Computed values

* TiVO$_4$ (110) surface (space group C222$_1$), 13.8 Å film: HSE06 net magnetic moment 0.17 μB/atom
* TiS$_2$ (space group C2/m), 2D sheet, 1 layer: r2SCAN+D3(BJ) theoretical band gap 0.30 eV; vs measured: TiS2 (P-3m1): band gap = 1.0 eV (film, 1 layer, ARPES)
* MgRhSi$_2$ (010) surface (space group Cmcm), 4.5 Å film: HSE06 density of states within about 0.2 eV of the Fermi level 0.621 states/eV per atom
* TiTaWAl (110) surface (space group P4mm), 11.5 Å film: HSE06 (remark: doubtful: it includes the strain energy of another functional's geometry) surface energy 2.57 J/m2
* MgZnHfO$_4$ (space group Imma), Mg$_{\mathrm{Hf}}^{0}$ center, 28-atom cell, from the pure elements: MACE-MPA-0 (machine-learned potential) formation energy 5.96 eV
* ordered Hf$_{0.25}$Zr$_{0.75}$P (space group P3m1), Vac$_{\mathrm{P}}^{0}$ center (site 2 of 4), 32-atom cell, from the pure elements: PET-OMAD-S (machine-learned potential) formation energy 3.59 eV
* famatinite-type Cu$_3$AsSe$_4$: LDA density of states within about 0.4 eV of the Fermi level 0.395 states/eV per atom
* Nb3Te2Se4 (space group P1): r2SCAN+D3(BJ)-ATM density of states within about 0.4 eV of the Fermi level 0.730 states/eV per atom, energy of mixing from NbSe2 and NbTe2 in the R3m structure 7.501 meV/atom